DFT results

When unstrained Cs2PtCl6 (Fm-3m) is measured, the optical gap is 2.16 eV (powder). Calculations on cubic Cs₂PtCl₆ (Fm3̄m) ([001] axis strained uniaxially by -1.5%) with AM05 yield a theoretical direct band gap of 1.948 eV.

Calculations on a free-standing 2D crystal of ScGe₂SbS₅ (+2% in-plane biaxial strain) with RPBE yield a theoretical direct band gap of 0.890 eV.

Measurements on SiC (3C, F-43m) find a smallest direct gap of 6.0 eV (298 K). With TPSS, we obtain for 4H-SiC (P63mc starting geometry (form 1)) a theoretical direct band gap of 3.462 eV.

With DFT (LDA), we obtain for hexagonal K₂Se (P6₃/mmc) a theoretical direct band gap of 1.738 eV.

Measurements on Mg0.5Zn0.5O (alloy, P63mc) find a band gap of 4.5 eV (film). With PBE+D2, we obtain for trigonal ordered Mg₀.₅Zn₀.₅O (P3m1) a theoretical direct band gap of 1.865 eV.

Calculations on orthorhombic SrPbPI (Pmm2) with HSE06@PBE yield a theoretical direct band gap of 1.681 eV.

In experiments on Mg0.4Zn0.6O (alloy, wurtzite, P63mc), the optical gap is 4.35 eV (film, 298 K, direct-gap plot, excitonic edge, barrier layer, optical transmittance). With DFT-r2SCAN, we obtain for monoclinic ordered Mg₀.₄Zn₀.₆O (Cm) ((001)-plane biaxial strain: -1%) a theoretical direct band gap of 2.084 eV.

With HSE06@PBE, we obtain for trigonal ordered In₀.₃₇₅Al₀.₆₂₅P (P3m1) a theoretical direct band gap of 2.108 eV.

Calculations on rhombohedral KNbO3 (R3m) with DFT-PBEsol yield a theoretical direct band gap of 3.317 eV.

With HSE06@PBE, we obtain for CsCdClI2 (Pmmm) (-1% biaxial strain in the (010) plane) a theoretical direct band gap of 2.518 eV.

With DFT-PBE, we obtain for a sheet of W3S4Se2 a theoretical direct band gap of 1.868 eV.

Calculations on trigonal SnBi₂Sb₂Te₇ (P3̄m1) (pressure: 1 GPa) with PW91 (remark: doubtful: the gap is so narrow that the bands may be crossed or inverted) yield a theoretical direct band gap of 0.101 eV.